Calculated properties

WC run on rock-salt cadmium(II) oxide finished: atomic volume = 12.8 Å³ per atom; vs observed: volume = 12.94 Å³/atom (diffraction)